Computed values

formula, space group, system, functional, remark, result, experimental value
CGeSi14, P-42m, -, GFN1-xTB (tight binding), -, elastic tensor component C44 60.89 GPa, -
ordered ReS1.5Te0.5, Imm2, -, PBE+D3(BJ), -, formation energy per atom -0.30 eV atom⁻¹, -
ZnSnO2, I4mm, -, PBE+D3(BJ), -, volume 16.2 Å³/atom, -
NaIn, Pm-3m, -, PBE, -, density of electronic states g(E) within roughly 0.2 eV on either side of the Fermi level 0.518 states/eV per atom; average electron speed at the Fermi level 10.52 10⁵ m/s, -
high quartz (SiO2), -, +1.5% uniaxial strain along [1-100], PET-OMat-S (machine-learned potential), -, volume 14.1 Å³/atom, unstrained SiO2 (P6222): volume 13.23 Å³/atom (diffraction)
Mo3ReS8, Pmm2, +1.6% biaxial strain in the (010) plane, rev-vdW-DF2, -, calculated bandgap energy 0.00 eV, -
Yb2SO, P4/mmm, -1% biaxial strain in the (001) plane, PBE, doubtful, volume 17.8 Å³/atom, -
HfTe2, P-3m1, -, rev-vdW-DF2, -, lowest ω_opt(Γ) (< 0 if imaginary) 90.96 1/cm, -
Tl2InGaF6, Fm-3m, -, rSCAN, -, calculated bandgap energy 2.20 eV, -
MgSn2ZnO4, P4/nmm, at 3 GPa, LDA, -, hole conductivity effective mass (directional harmonic mean) 0.681 m_e, -
Mg5Cd2O7, I4/mmm, +3% biaxial strain in the (001) plane, PBE, -, electron band mass 0.25 m_e, -
ordered TiCl1.5I1.5, Amm2, -, optB88-vdW, doubtful, density of electronic states g(E) within roughly 0.2 eV on either side of the Fermi level 0.545 states/eV per atom, -
ZnN2, I4/mmm, -, PBE, -, crystallographic density Dx 2.370 g/cm3; mean nearest-neighbour (NN) spacing 1.383 angstrom; lattice parameter a 5.288 angstrom; cell length c 4.681 angstrom; average Zn-site bond length (10 nearest neighbors) 3.209 angstrom, -
MgCdZnO3, P3m1, -, PBEsol, -, formation energy per atom -1.73 eV atom⁻¹, -
HfSn3S8, -, "freestanding sheet, +2% biaxial strain in its plane", PBE, -, "total energy per atom referenced to zero strain 7.629 meV per atom; average in-plane stress σ2D (+ tensile, − compressive) 1.508 N/m", -
HfTi8, Amm2, "+2% biaxial strain in the (001) plane, other dimensions held", PBEsol, -, mean nearest-neighbour (NN) spacing 2.705 angstrom; minimum first-shell distance around Hf 2.700 angstrom; d_max from Hf to its first coordination shell 3.068 angstrom, -
WNbTe4, -, freestanding sheet, r2SCAN, -, mean nearest-neighbour (NN) spacing 2.777 angstrom; z_max − z_min of the atomic positions 4.253 angstrom; lattice parameter a 3.377 angstrom; lattice parameter b 6.552 angstrom; average Nb-site bond length (8 nearest neighbors) 2.863 angstrom, -
spinel CuNi2S4, -, -, WC, -, density of electronic states g(E) within roughly 0.4 eV on either side of the Fermi level 0.592 states/eV per atom, -
HfTiN, Cmmm, "+2.4% uniaxial strain along [010], other dimensions held", r2SCAN+SOC, -, density of electronic states g(E) within roughly 0.2 eV on either side of the Fermi level 0.434 states/eV per atom, -
NbWSe4, -, freestanding sheet, GFN1-xTB (tight binding), -, density of electronic states g(E) within roughly 0.2 eV on either side of the Fermi level 0.687 states/eV per atom, -
ordered Mg0.2Zn0.8O, Cm, +1% biaxial strain in the (100) plane, PBE, -, electron band mass 0.18 m_e, -
ordered Al1.5Ga0.5O3, R32, R32 order with 46% unlike pairs, MACE-MPA-0 (machine-learned potential), -, ΔE relative to the R3 configuration 1.659 meV per atom, -
Ba2ScTaO6, P4/mmm, -, HSE06, -, calculated bandgap energy 2.41 eV, "Ba2ScTaO6 (Fm-3m): band gap 4.66 eV (powder, diffuse reflectance)"
Na2TaNbO6, R3, -, AM05, doubtful, hole conductivity effective mass (directional harmonic mean) 2.496 m_e, -